Simulation summary

Hf₂SnO₆ (I4/mmm, no. 139) was studied in PBEsol, where its formation energy equals -2.9 eV/atom.

HfSiC₂ (P3m1, no. 156) was studied in MACE-MPA-0 (machine-learned potential), where its formation energy equals 0.0 eV/atom.

Within SevenNet-l3i5 (machine-learned potential), Sn₂N₂S (Immm, no. 71) is found to have a formation energy of 0.1 eV/atom.

PrN₂ (Fm-3m, no. 225) (6 GPa) was studied in PBE, where its atomic volume equals 16 A^3/atom.

In₄GaAl₂P₇ (R3m, no. 160) (+3% uniaxial strain parallel to [11-20]) was studied in SevenNet-0+D3(BJ) (machine-learned potential), where its strain-induced change in total energy equals 4.835 meV per atom and its tension-positive uniaxial stress equals 2.254 GPa.

Within rigid-ion Morse (force field), tausonite (strontium titanium oxide) (-2% uniaxial strain parallel to [110]) (remark: without LO-TO splitting) is found to have a maximum zone-center phonon frequency (no LO-TO splitting) of 721 1/cm. When unstrained SrTiO3 (cubic perovskite, Pm-3m) is measured, the highest zone-centre phonon is 546 cm⁻¹ (earlier experimental reports).

Within HSE06@PBE, GeSi5N8 (Pm) (-1% biaxial strain in the (001) plane) is found to have a calculated direct gap Eg,dir of 5.904 eV.

Within PBEsol, CaSrZr₂O₆ (P4/mmm, no. 123) is found to have a formation energy of -3.3 eV/atom.

Within PBEsol, mercuric telluride (HgTe) (F-43m, no. 216) is found to have a calculated density of 7.842 g/cm³, a mean NN distance of 2.826 Å, a lattice constant a of 6.526 Å and a closest interatomic contact involving mercury of 2.826 Å. As measured, it has a density of 8.17 g/cm³ and a = 6.453 Å.

Fe₂Pt₃Ni₃ (Pmmm, no. 47) was studied in EAM (force field), where its atomic volume equals 12 A^3/atom.

Within LDA, manganese diiodide (MnI₂) (P-3m1, no. 164) (6 GPa) (remark: not the ground state) is found to have a magnetization M of 1.7 Bohr magnetons per atom.

AgNi₂Al₃ (P2/m, no. 10) was studied in PET-OMat-S (machine-learned potential) (remark: without LO-TO splitting), where its maximum zone-center phonon frequency (no LO-TO splitting) equals 335 1/cm.

Within HSE06, GaAlBi₂ (R3m, no. 160) is found to have a calculated bandgap energy of 0.0 eV.

Co₄TlGaO₇ (P6₃/mmc, no. 194) was studied in r2SCAN, where its largest atomic spin magnetic moment equals 2.630 Bohr magnetons.

Within rSCAN, rhombohedral caesium germanium chloride (R3m, no. 160) (+1.5% uniaxial strain parallel to [1-100]) is found to have a strain-induced change in total energy of 0.194 meV per atom and a tension-positive uniaxial stress of 0.200 GPa.

dimanganese antimonide (Mn₂Sb) (P4/nmm, no. 129) (alternating spin-up and spin-down (110) planes) was studied in WC (remark: doubtful: it includes the strain energy of another functional's geometry), where its energy referenced to the solution from a ferromagnetic initial guess equals -145.9 meV per Mn atom.

BaTiO3 (Amm2) (-2.4% uniaxial strain along [100]) was studied in GW (G₀W₀@PBE), where its calculated bandgap energy equals 4.3 eV. When unstrained BaTiO3 (P4mm) is measured, the band gap is 3.1 eV (powder, diffuse reflectance).

BaAg2ZrTe4 (Cmm2) was studied in PBEsol, where its CBM effective mass equals 0.46 m_0.

Zn₂SSe (P-4m2, no. 115) (biaxially strained by +1% in the (001) plane) was studied in Stillinger-Weber (force field), where its softest optical mode frequency at q = 0 (negative if unstable) equals 138.6 1/cm.

Rh₃Si₂ (P-3m1, no. 164) was studied in PBEsol, where its density of states N(E) averaged over approximately EF ± 0.2 eV equals 0.237 states/eV per atom.

chalcopyrite cadmium silicon diphosphide was studied in PBEsol, where its calculated direct gap Eg,dir equals 1.241 eV. In the lab, it shows a smallest direct gap of 2.75 eV (chalcopyrite, 300 K, A, B, C transitions unresolved, electroreflectance).

TaVWN3 (Amm2) (at 1.5 GPa) was studied in LAK, where its density of states N(E) averaged over approximately EF ± 0.2 eV equals 0.419 states/eV per atom.

beta-LiAsSe₂ was studied in PBE+D3, where its formation energy equals -0.6 eV/atom.

GaAlS₃ (Cc, no. 9) (biaxially strained by -1.5% in the (001) plane) was studied in PET-OMat-S (machine-learned potential), where its atomic volume equals 22 A^3/atom.

Within SevenNet-l3i5 (machine-learned potential), BaAgTeF (P4/nmm, no. 129) is found to have an atomic volume of 26 A^3/atom.

Within PBE, Fe2PtNi (Cmmm) is found to have an atomic volume of 13 A^3/atom.

Within PBE, Sc5AlN6 (P31m) is found to have a formation energy of -1.7 eV/atom.

Al4SeS3 (P3m1) was studied in PBE+D3(BJ), where its softest optical mode frequency at q = 0 (negative if unstable) equals 26.19 1/cm, its mean high-frequency relative permittivity equals 6.179, its directionally averaged long-wavelength refractive index equals 2.486 and its double refraction (ne − no) equals -0.339.

AgZn₂OH₃ (P4/mmm, no. 123) was studied in PBEsol, where its atomic volume equals 11 A^3/atom.

Within r2SCAN, Sr₂ZnBi₂ (Ibam, no. 72) (-1.2% uniaxial strain parallel to [001]) is found to have an atomic volume of 34 A^3/atom.

hafnium titanate (HfTiO₄) (Pmmm, no. 47) (biaxially strained by +1% in the (001) plane) was studied in r2SCAN (remark: doubtful), where its strain-induced change in total energy equals 4.009 meV per atom.

Within PBEsol, GaAl₂Sb₃ (Imm2, no. 44) (+1.5% uniaxial strain parallel to [010]) (remark: doubtful) is found to have a mean high-frequency relative permittivity of 14.18 and a directionally averaged long-wavelength refractive index of 3.765.